DFT results

Calculations on WMoN4 (space group P-6m2) (temperature: 300, grain: 20) with Boltzmann equation in the hybrid HSE06 yield a mean lattice thermal conductivity at 300 K by the Boltzmann equation in HSE06 of 149.26 W/(m K), a lattice thermal conductivity in its worst direction at 300 K by the Boltzmann equation in HSE06 of 110.65 W/(m K), a ratio of the best direction's lattice thermal conductivity to the worst's at 300 K by the Boltzmann equation in HSE06 of 1.52, a mean width of the phonons, as a share of their frequency, at 300 K by the Boltzmann equation in HSE06 of 0.19 %, a share of the lattice thermal conductivity that is tunnelling between modes at 300 K by the Boltzmann equation in HSE06 of 0.02 % and a mean lattice thermal conductivity in HSE06 at 300 K in grains of 20 nm of 15.1 W/(m K).
Calculations on antifluorite dipotassium monoxide (temperature: 300) with Boltzmann equation in the hybrid HSE06 yield a mean lattice thermal conductivity at 300 K by the Boltzmann equation in HSE06 of 3.70 W/(m K), a lattice thermal conductivity in its worst direction at 300 K by the Boltzmann equation in HSE06 of 3.70 W/(m K), a ratio of the best direction's lattice thermal conductivity to the worst's at 300 K by the Boltzmann equation in HSE06 of 1.00, a mean width of the phonons, as a share of their frequency, at 300 K by the Boltzmann equation in HSE06 of 7.80 % and a share of the lattice thermal conductivity that is tunnelling between modes at 300 K by the Boltzmann equation in HSE06 of 8.00 %.
With Boltzmann equation in the hybrid HSE06, we obtain for magnesium germanium nitride (MgGeN2) (space group I-42d, No. 122) (temperature: 300, grain: 20) a mean lattice thermal conductivity at 300 K by the Boltzmann equation in HSE06 of 68.85 W/(m K), a lattice thermal conductivity in its worst direction at 300 K by the Boltzmann equation in HSE06 of 67.03 W/(m K), a ratio of the best direction's lattice thermal conductivity to the worst's at 300 K by the Boltzmann equation in HSE06 of 1.08, a mean width of the phonons, as a share of their frequency, at 300 K by the Boltzmann equation in HSE06 of 0.37 %, a share of the lattice thermal conductivity that is tunnelling between modes at 300 K by the Boltzmann equation in HSE06 of 0.57 % and a mean lattice thermal conductivity in HSE06 at 300 K in grains of 20 nm of 12.3 W/(m K).
Calculations on SnTa4O11 (tin tantalum oxide) (space group P2/c, No. 13) (temperature: 300) with Boltzmann equation in the hybrid HSE06 yield a mean lattice thermal conductivity at 300 K by the Boltzmann equation in HSE06 of 3.71 W/(m K), a lattice thermal conductivity in HSE06 at 300 K in the worst direction of 2.83 W/(m K), a ratio of the lattice thermal conductivity in HSE06 at 300 K in the best direction to that in the worst of 1.8, a mean width of the phonons, as a share of their frequency, in HSE06 at 300 K of 2.5 % and a share of the lattice thermal conductivity that is tunnelling between modes at 300 K by the Boltzmann equation in HSE06 of 15.34 %.
With Boltzmann equation in the hybrid HSE06, we obtain for holmium oxide chloride (HoOCl) (space group P4/nmm, No. 129) (temperature: 300) a mean lattice thermal conductivity at 300 K by the Boltzmann equation in HSE06 of 3.69 W/(m K), a lattice thermal conductivity in HSE06 at 300 K in the worst direction of 1.02 W/(m K), a ratio of the lattice thermal conductivity in HSE06 at 300 K in the best direction to that in the worst of 4.9, a mean width of the phonons, as a share of their frequency, in HSE06 at 300 K of 3.9 % and a share of the lattice thermal conductivity that is tunnelling between modes at 300 K by the Boltzmann equation in HSE06 of 5.32 %.
With Boltzmann equation in the hybrid HSE06, we obtain for YVO4 (space group I41/amd) (temperature: 300) a mean lattice thermal conductivity at 300 K by the Boltzmann equation in HSE06 of 8.94 W/(m K), a lattice thermal conductivity in its worst direction at 300 K by the Boltzmann equation in HSE06 of 7.72 W/(m K), a ratio of the best direction's lattice thermal conductivity to the worst's at 300 K by the Boltzmann equation in HSE06 of 1.48, a mean width of the phonons, as a share of their frequency, at 300 K by the Boltzmann equation in HSE06 of 1.85 % and a share of the lattice thermal conductivity that is tunnelling between modes at 300 K by the Boltzmann equation in HSE06 of 5.33 %. Experimentally, it has a thermal conductivity of 9.5 W/(m K) (single crystal, along c, undoped, approximate literature average).
With Boltzmann equation in the hybrid HSE06, we obtain for chalcopyrite zinc germanium diarsenide (temperature: 300) a mean lattice thermal conductivity at 300 K by the Boltzmann equation in HSE06 of 19.42 W/(m K), a lattice thermal conductivity in its worst direction at 300 K by the Boltzmann equation in HSE06 of 19.10 W/(m K), a ratio of the best direction's lattice thermal conductivity to the worst's at 300 K by the Boltzmann equation in HSE06 of 1.05, a mean width of the phonons, as a share of their frequency, at 300 K by the Boltzmann equation in HSE06 of 0.68 % and a share of the lattice thermal conductivity that is tunnelling between modes at 300 K by the Boltzmann equation in HSE06 of 1.25 %. In the lab, ZnGeAs2 (I-42d) shows a thermal conductivity of 0.11 W/(cm K), or 11 W/(m K) (300 K).
With Boltzmann equation in the hybrid HSE06, we obtain for calcium hafnium oxide (CaHfO3) (space group R-3, No. 148) (temperature: 300) a mean lattice thermal conductivity at 300 K by the Boltzmann equation in HSE06 of 9.28 W/(m K), a lattice thermal conductivity in its worst direction at 300 K by the Boltzmann equation in HSE06 of 7.61 W/(m K), a ratio of the best direction's lattice thermal conductivity to the worst's at 300 K by the Boltzmann equation in HSE06 of 1.33, a mean width of the phonons, as a share of their frequency, at 300 K by the Boltzmann equation in HSE06 of 1.76 % and a share of the lattice thermal conductivity that is tunnelling between modes at 300 K by the Boltzmann equation in HSE06 of 3.12 %.
With Boltzmann equation in the hybrid HSE06, we obtain for calcite-type aluminium orthoborate (temperature: 300) a mean lattice thermal conductivity at 300 K by the Boltzmann equation in HSE06 of 42.17 W/(m K), a lattice thermal conductivity in its worst direction at 300 K by the Boltzmann equation in HSE06 of 40.58 W/(m K), a ratio of the best direction's lattice thermal conductivity to the worst's at 300 K by the Boltzmann equation in HSE06 of 1.06, a mean width of the phonons, as a share of their frequency, at 300 K by the Boltzmann equation in HSE06 of 0.60 % and a share of the lattice thermal conductivity that is tunnelling between modes at 300 K by the Boltzmann equation in HSE06 of 1.00 %.
Calculations on Pd2TiO6 (palladium titanium oxide) (space group P21/m, No. 11) (temperature: 300) with Boltzmann equation in the hybrid HSE06 yield a mean lattice thermal conductivity at 300 K by the Boltzmann equation in HSE06 of 23.08 W/(m K), a lattice thermal conductivity in its worst direction at 300 K by the Boltzmann equation in HSE06 of 8.21 W/(m K), a ratio of the best direction's lattice thermal conductivity to the worst's at 300 K by the Boltzmann equation in HSE06 of 5.54, a mean width of the phonons, as a share of their frequency, at 300 K by the Boltzmann equation in HSE06 of 1.59 % and a share of the lattice thermal conductivity that is tunnelling between modes at 300 K by the Boltzmann equation in HSE06 of 1.98 %.
With Boltzmann equation in the hybrid HSE06, we obtain for K3InSb2 (potassium indium antimonide) (space group Ibam, No. 72) (temperature: 300) a mean lattice thermal conductivity at 300 K by the Boltzmann equation in HSE06 of 0.51 W/(m K), a lattice thermal conductivity in its worst direction at 300 K by the Boltzmann equation in HSE06 of 0.42 W/(m K), a ratio of the best direction's lattice thermal conductivity to the worst's at 300 K by the Boltzmann equation in HSE06 of 1.35, a mean width of the phonons, as a share of their frequency, at 300 K by the Boltzmann equation in HSE06 of 5.64 % and a share of the lattice thermal conductivity that is tunnelling between modes at 300 K by the Boltzmann equation in HSE06 of 25.66 %.
With Boltzmann equation in the hybrid HSE06, we obtain for C-type yttrium sesquioxide (temperature: 300) a mean lattice thermal conductivity at 300 K by the Boltzmann equation in HSE06 of 12.95 W/(m K), a lattice thermal conductivity in HSE06 at 300 K in the worst direction of 12.9 W/(m K), a ratio of the best direction's lattice thermal conductivity to the worst's at 300 K by the Boltzmann equation in HSE06 of 1.00, a mean width of the phonons, as a share of their frequency, at 300 K by the Boltzmann equation in HSE06 of 1.40 % and a share of the lattice thermal conductivity that is tunnelling between modes at 300 K by the Boltzmann equation in HSE06 of 7.00 %. Experiment gives Y2O3 (Ia-3) a thermal conductivity of 13.5 W/(m K) (cubic, single crystal, 300 K).
Calculations on HgZn2Be7Te10 (mercury zinc beryllium telluride) (space group P-4m2, No. 115) (temperature: 300) with Boltzmann equation in the hybrid HSE06 yield a mean lattice thermal conductivity at 300 K by the Boltzmann equation in HSE06 of 8.08 W/(m K), a lattice thermal conductivity in its worst direction at 300 K by the Boltzmann equation in HSE06 of 2.93 W/(m K), a ratio of the best direction's lattice thermal conductivity to the worst's at 300 K by the Boltzmann equation in HSE06 of 3.63, a mean width of the phonons, as a share of their frequency, at 300 K by the Boltzmann equation in HSE06 of 0.82 % and a share of the lattice thermal conductivity that is tunnelling between modes at 300 K by the Boltzmann equation in HSE06 of 1.58 %.
Calculations on IrSbTe (space group P213) (temperature: 300, grain: 50) with Boltzmann equation in the hybrid HSE06 yield a mean lattice thermal conductivity at 300 K by the Boltzmann equation in HSE06 of 22.46 W/(m K), a lattice thermal conductivity in its worst direction at 300 K by the Boltzmann equation in HSE06 of 22.46 W/(m K), a ratio of the best direction's lattice thermal conductivity to the worst's at 300 K by the Boltzmann equation in HSE06 of 1.00, a mean width of the phonons, as a share of their frequency, at 300 K by the Boltzmann equation in HSE06 of 0.15 %, a share of the lattice thermal conductivity that is tunnelling between modes at 300 K by the Boltzmann equation in HSE06 of 0.32 % and a mean lattice thermal conductivity in HSE06 at 300 K in grains of 50 nm of 7.7 W/(m K).
With Boltzmann equation in the hybrid HSE06, we obtain for ZnGaGeN3 (space group C2221) (temperature: 300) a mean lattice thermal conductivity at 300 K by the Boltzmann equation in HSE06 of 73.93 W/(m K), a lattice thermal conductivity in its worst direction at 300 K by the Boltzmann equation in HSE06 of 70.10 W/(m K), a ratio of the best direction's lattice thermal conductivity to the worst's at 300 K by the Boltzmann equation in HSE06 of 1.13, a mean width of the phonons, as a share of their frequency, at 300 K by the Boltzmann equation in HSE06 of 0.44 % and a share of the lattice thermal conductivity that is tunnelling between modes at 300 K by the Boltzmann equation in HSE06 of 0.45 %.
Calculations on Mg2Nb2O7 (magnesium niobium oxide) (space group C2/c, No. 15) (temperature: 300) with Boltzmann equation in the hybrid HSE06 yield a mean lattice thermal conductivity at 300 K by the Boltzmann equation in HSE06 of 6.24 W/(m K), a lattice thermal conductivity in its worst direction at 300 K by the Boltzmann equation in HSE06 of 5.81 W/(m K), a ratio of the best direction's lattice thermal conductivity to the worst's at 300 K by the Boltzmann equation in HSE06 of 1.19, a mean width of the phonons, as a share of their frequency, at 300 K by the Boltzmann equation in HSE06 of 1.91 % and a share of the lattice thermal conductivity that is tunnelling between modes at 300 K by the Boltzmann equation in HSE06 of 11.45 %.
With Boltzmann equation in the hybrid HSE06, we obtain for Ge2SiN4 (space group P21/m) (temperature: 300) a mean lattice thermal conductivity at 300 K by the Boltzmann equation in HSE06 of 80.10 W/(m K), a lattice thermal conductivity in HSE06 at 300 K in the worst direction of 47.4 W/(m K), a ratio of the best direction's lattice thermal conductivity to the worst's at 300 K by the Boltzmann equation in HSE06 of 2.81, a mean width of the phonons, as a share of their frequency, at 300 K by the Boltzmann equation in HSE06 of 0.20 % and a share of the lattice thermal conductivity that is tunnelling between modes at 300 K by the Boltzmann equation in HSE06 of 0.00 %.
Calculations on Sn17Ge2 (tin germanide) (space group P1, No. 1) (temperature: 300) with Boltzmann equation in the hybrid HSE06 (remark: k-mesh untested) yield a mean lattice thermal conductivity at 300 K by the Boltzmann equation in HSE06 of 0.73 W/(m K), a lattice thermal conductivity in its worst direction at 300 K by the Boltzmann equation in HSE06 of 0.63 W/(m K) and a ratio of the best direction's lattice thermal conductivity to the worst's at 300 K by the Boltzmann equation in HSE06 of 1.26.
Calculations on Be5Te4Se (space group R3m) (temperature: 300) with Boltzmann equation in the hybrid HSE06 yield a mean lattice thermal conductivity at 300 K by the Boltzmann equation in HSE06 of 49.24 W/(m K), a lattice thermal conductivity in its worst direction at 300 K by the Boltzmann equation in HSE06 of 36.80 W/(m K), a ratio of the best direction's lattice thermal conductivity to the worst's at 300 K by the Boltzmann equation in HSE06 of 1.51, a mean width of the phonons, as a share of their frequency, at 300 K by the Boltzmann equation in HSE06 of 0.36 % and a share of the lattice thermal conductivity that is tunnelling between modes at 300 K by the Boltzmann equation in HSE06 of 0.28 %.
Calculations on Sc4MgLi2Ge2Si6O24 (space group P-1, No. 2) (temperature: 300) with Boltzmann equation in the hybrid HSE06 yield a mean lattice thermal conductivity at 300 K by the Boltzmann equation in HSE06 of 4.67 W/(m K), a lattice thermal conductivity in HSE06 at 300 K in the worst direction of 2.59 W/(m K), a ratio of the lattice thermal conductivity in HSE06 at 300 K in the best direction to that in the worst of 2.9, a mean width of the phonons, as a share of their frequency, in HSE06 at 300 K of 2.0 % and a share of the lattice thermal conductivity that is tunnelling between modes at 300 K by the Boltzmann equation in HSE06 of 14.52 %.
With Boltzmann equation in the hybrid HSE06, we obtain for B1 magnesium monosulfide (temperature: 300) a mean lattice thermal conductivity at 300 K by the Boltzmann equation in HSE06 of 15.76 W/(m K), a lattice thermal conductivity in its worst direction at 300 K by the Boltzmann equation in HSE06 of 15.76 W/(m K), a ratio of the best direction's lattice thermal conductivity to the worst's at 300 K by the Boltzmann equation in HSE06 of 1.00, a mean width of the phonons, as a share of their frequency, at 300 K by the Boltzmann equation in HSE06 of 1.48 % and a share of the lattice thermal conductivity that is tunnelling between modes at 300 K by the Boltzmann equation in HSE06 of 1.33 %.
With Boltzmann equation in the hybrid HSE06+D3, we obtain for ScAsO3 (space group R-3, No. 148) (temperature: 300) a mean lattice thermal conductivity at 300 K by the Boltzmann equation in HSE06 of 15.70 W/(m K), a mean width of the phonons, as a share of their frequency, at 300 K by the Boltzmann equation in HSE06 of 1.60 % and a share of the lattice thermal conductivity that is tunnelling between modes at 300 K by the Boltzmann equation in HSE06 of 1.60 %.
Calculations on CoSc3O6 (space group R-3) (temperature: 300) with Boltzmann equation in the hybrid HSE06 yield a mean lattice thermal conductivity at 300 K by the Boltzmann equation in HSE06 of 20.69 W/(m K), a lattice thermal conductivity in its worst direction at 300 K by the Boltzmann equation in HSE06 of 19.09 W/(m K), a ratio of the best direction's lattice thermal conductivity to the worst's at 300 K by the Boltzmann equation in HSE06 of 1.13, a mean width of the phonons, as a share of their frequency, at 300 K by the Boltzmann equation in HSE06 of 0.86 % and a share of the lattice thermal conductivity that is tunnelling between modes at 300 K by the Boltzmann equation in HSE06 of 3.08 %.
With Boltzmann equation in the hybrid HSE06, we obtain for beta-dialuminium titanium pentaoxide (space group Cmcm, No. 63) (temperature: 300) a mean lattice thermal conductivity at 300 K by the Boltzmann equation in HSE06 of 11.71 W/(m K), a lattice thermal conductivity in HSE06 at 300 K in the worst direction of 10.2 W/(m K), a mean width of the phonons, as a share of their frequency, at 300 K by the Boltzmann equation in HSE06 of 2.86 % and a share of the lattice thermal conductivity that is tunnelling between modes at 300 K by the Boltzmann equation in HSE06 of 7.58 %. In experiments on Al2TiO5 (Cmcm), the thermal conductivity is 2 W/(m K) (orthorhombic, ceramic, 293 K).
With Boltzmann equation in the hybrid HSE06, we obtain for Tl2Ca2O5 (thallium calcium oxide) (space group Cmc21, No. 36) (temperature: 300) a mean lattice thermal conductivity at 300 K by the Boltzmann equation in HSE06 of 2.73 W/(m K), a lattice thermal conductivity in HSE06 at 300 K in the worst direction of 2.02 W/(m K), a ratio of the lattice thermal conductivity in HSE06 at 300 K in the best direction to that in the worst of 2, a mean width of the phonons, as a share of their frequency, in HSE06 at 300 K of 4.3 % and a share of the lattice thermal conductivity that is tunnelling between modes at 300 K by the Boltzmann equation in HSE06 of 16.43 %.
Calculations on La6B6O18 (space group Pm, No. 6) (temperature: 300) with Boltzmann equation in the hybrid HSE06 yield a mean lattice thermal conductivity at 300 K by the Boltzmann equation in HSE06 of 1.56 W/(m K), a lattice thermal conductivity in its worst direction at 300 K by the Boltzmann equation in HSE06 of 1.42 W/(m K), a ratio of the best direction's lattice thermal conductivity to the worst's at 300 K by the Boltzmann equation in HSE06 of 1.22, a mean width of the phonons, as a share of their frequency, at 300 K by the Boltzmann equation in HSE06 of 3.80 % and a share of the lattice thermal conductivity that is tunnelling between modes at 300 K by the Boltzmann equation in HSE06 of 27.00 %.
With Boltzmann equation in the hybrid HSE06, we obtain for AlZnON (space group R3m, No. 160) (temperature: 300, grain: 20) a mean lattice thermal conductivity at 300 K by the Boltzmann equation in HSE06 of 51.43 W/(m K), a lattice thermal conductivity in its worst direction at 300 K by the Boltzmann equation in HSE06 of 44.16 W/(m K), a ratio of the best direction's lattice thermal conductivity to the worst's at 300 K by the Boltzmann equation in HSE06 of 1.25, a mean width of the phonons, as a share of their frequency, at 300 K by the Boltzmann equation in HSE06 of 0.56 %, a share of the lattice thermal conductivity that is tunnelling between modes at 300 K by the Boltzmann equation in HSE06 of 0.40 % and a mean lattice thermal conductivity in HSE06 at 300 K in grains of 20 nm of 13.3 W/(m K).
Calculations on Zn3Si2O7 (space group C2221, No. 20) (temperature: 300) with Boltzmann equation in the hybrid HSE06 yield a mean lattice thermal conductivity at 300 K by the Boltzmann equation in HSE06 of 12.04 W/(m K), a lattice thermal conductivity in its worst direction at 300 K by the Boltzmann equation in HSE06 of 10.60 W/(m K), a ratio of the best direction's lattice thermal conductivity to the worst's at 300 K by the Boltzmann equation in HSE06 of 1.27, a mean width of the phonons, as a share of their frequency, at 300 K by the Boltzmann equation in HSE06 of 1.34 % and a share of the lattice thermal conductivity that is tunnelling between modes at 300 K by the Boltzmann equation in HSE06 of 2.14 %.
With Boltzmann equation in the hybrid HSE06, we obtain for CdAu2SnS4 (space group C2/c) (temperature: 300) a mean lattice thermal conductivity at 300 K by the Boltzmann equation in HSE06 of 3.86 W/(m K), a lattice thermal conductivity in its worst direction at 300 K by the Boltzmann equation in HSE06 of 2.45 W/(m K), a ratio of the best direction's lattice thermal conductivity to the worst's at 300 K by the Boltzmann equation in HSE06 of 2.68, a mean width of the phonons, as a share of their frequency, at 300 K by the Boltzmann equation in HSE06 of 2.73 % and a share of the lattice thermal conductivity that is tunnelling between modes at 300 K by the Boltzmann equation in HSE06 of 4.82 %.
With Boltzmann equation in the hybrid HSE06, we obtain for aluminum orthoniobate (AlNbO4) (space group I41md, No. 109) (temperature: 300) a mean lattice thermal conductivity at 300 K by the Boltzmann equation in HSE06 of 6.69 W/(m K), a lattice thermal conductivity in HSE06 at 300 K in the worst direction of 6.10 W/(m K), a ratio of the best direction's lattice thermal conductivity to the worst's at 300 K by the Boltzmann equation in HSE06 of 1.15, a mean width of the phonons, as a share of their frequency, at 300 K by the Boltzmann equation in HSE06 of 3.47 % and a share of the lattice thermal conductivity that is tunnelling between modes at 300 K by the Boltzmann equation in HSE06 of 10.66 %. In the lab, AlNbO4 (C2/m) shows a thermal conductivity of 2 W/(m K) (polycrystal, 90.6% dense, 298 K, laser flash with DSC heat capacity).
With Boltzmann equation in the hybrid HSE06, we obtain for Tl2Pb2Cu2GeSiO8 (space group P-1) (temperature: 300) (remark: relaxed again to a volume 9% larger than its try's) a mean lattice thermal conductivity at 300 K by the Boltzmann equation in HSE06 of 0.43 W/(m K), a lattice thermal conductivity in its worst direction at 300 K by the Boltzmann equation in HSE06 of 0.26 W/(m K), a ratio of the best direction's lattice thermal conductivity to the worst's at 300 K by the Boltzmann equation in HSE06 of 2.42, a mean width of the phonons, as a share of their frequency, in HSE06 at 300 K of 6.3 % and a share of the lattice thermal conductivity that is tunnelling between modes in HSE06 at 300 K of 51 %.
With Boltzmann equation in the hybrid HSE06, we obtain for MgKBO3 (space group P213, No. 198) (temperature: 300) a mean lattice thermal conductivity at 300 K by the Boltzmann equation in HSE06 of 2.24 W/(m K), a lattice thermal conductivity in its worst direction at 300 K by the Boltzmann equation in HSE06 of 2.24 W/(m K), a ratio of the best direction's lattice thermal conductivity to the worst's at 300 K by the Boltzmann equation in HSE06 of 1.00, a mean width of the phonons, as a share of their frequency, at 300 K by the Boltzmann equation in HSE06 of 3.50 % and a share of the lattice thermal conductivity that is tunnelling between modes at 300 K by the Boltzmann equation in HSE06 of 18.00 %.